Simulation summary

Formula & Space group & Case & Functional & Remark & Result & observed \\
\hline
NiFe & C2/m & - & DFT-PBE & - & heat of formation -0.01 eV/atom & - \\
zirconium titanium oxide ZrTi$_3$O$_8$ & P2 & uniaxially strained by +1.6% along [001] & PBEsol+U & doubtful & conduction-band effective mass 4.03 m_e & - \\
Zn$_2$Al$_3$ intermetallic & C2/m & +2% biaxial (100) strain at constant perpendicular cell length & DFT-PBE & - & density of states within about 0.2 eV of the Fermi energy 0.358 states/eV per atom & - \\
TiTaRu2 & P4/mmm & at 2 GPa & DFT-PBEsol & - & density of states within about 0.2 eV of the Fermi energy 0.761 states/eV per atom; mean Fermi speed 3.186 10⁵ m/s & - \\
sodium copper chromium fluoride NaCuCr$_2$F$_8$ & Immm & - & PET-OMat-S (machine-learned potential) & without LO-TO splitting & ω$_{max}$(Γ) 512 cm-1 & - \\
manganese selenide MnSe & P6$_3$/mmc & - & optB88-vdW & not the ground state; doubtful; without LO-TO splitting & ω$_{max}$(Γ) 208 cm-1 & - \\
wurtzite AlAs & P63mc & - & PET-OMat-S+D3(BJ) (machine-learned potential) & - & V/N 22.8 Å³/atom & AlAs (F-43m): volume = 22.67 Å³/atom (diffraction) \\
MgAl$_2$CGe & P3m1 & uniaxially strained by +2.4% along [0001] & SCAN & - & density of states within about 0.2 eV of the Fermi energy 0.161 states/eV per atom & - \\